C3HS5Br (P1, No. 1) | r2SCAN+D4 | volume: 19.1 Å³/atom
Rb4Sn9 (I4mm, No. 107) | r²SCAN | volume: 42.1 Å³/atom
LiIn2SbO6 (Pmn21, No. 31) | r²SCAN | volume: 12.2 Å³/atom
LaCo2 (Cmcm, No. 63) | GGA-PBE | volume: 16.5 Å³/atom
GdHg5 (P6322, No. 182) | r²SCAN | volume: 24.6 Å³/atom
Cs2GeF6 (Fm-3m, No. 225) | r²SCAN | volume: 20.1 Å³/atom; vs expt.: volume = 20.18 Å³/atom (diffraction)
Cs2ZrF6 (Pn-3m, No. 224) | GGA-PBE | volume: 37.8 Å³/atom; vs expt.: Cs2ZrF6 (P-3m1): volume = 19.81 Å³/atom (diffraction)
RbAl2F7 (P2/c) | r²SCAN | volume: 12.6 Å³/atom
Al(OH)F2 (Pnma) | GGA-PBE | volume: 9.8 Å³/atom
PbBrF (Pnma, No. 62) | r²SCAN | volume: 23.6 Å³/atom; vs expt.: PbBrF (P4/nmm): volume = 22.10 Å³/atom (diffraction)
CoZnGa2 (P42/mnm, No. 136) | GGA-PBE | volume: 15.7 Å³/atom
Rb2MoO4 (C2/m, No. 12) | r²SCAN | volume: 20.2 Å³/atom; vs expt.: volume = 20.24 Å³/atom (diffraction)
CsSbF6 (F-43m, No. 216) | HSE | volume: 26.3 Å³/atom; vs expt.: CsSbF6 (R-3): volume = 18.62 Å³/atom (diffraction)
NaSb3O8 (P2, No. 3) | r²SCAN | volume: 11.7 Å³/atom
ordered KW1.5Mo1.5Se3 (P31m, No. 157) | r2SCAN+rVV10 | volume: 23.9 Å³/atom
NaBiTi2O6 (I4mm, No. 107) | r²SCAN | volume: 12.6 Å³/atom
YMnB4 (Pbam) | r²SCAN | volume: 9.7 Å³/atom
TaMoSe4 (P-6m2, No. 187) | r2SCAN+rVV10 | volume: 21.5 Å³/atom
Sc2TiSi (I-4, No. 82) | r²SCAN | volume: 19.8 Å³/atom
Co2C (Pnnm) | r²SCAN | volume: 9.0 Å³/atom; vs expt.: volume = 9.38 Å³/atom (diffraction)
Pt2HfSn (P63/mmc, No. 194) | GGA-PBE | volume: 19.0 Å³/atom
FeRuSb2O8 (Imm2, No. 44) | r2SCAN+U | volume: 11.2 Å³/atom
SrFeScO4 (P21/m, No. 11) | r2SCAN+U+rVV10 | volume: 13.6 Å³/atom
LiCo3O4 (Pmn21, No. 31) | r²SCAN | volume: 11.0 Å³/atom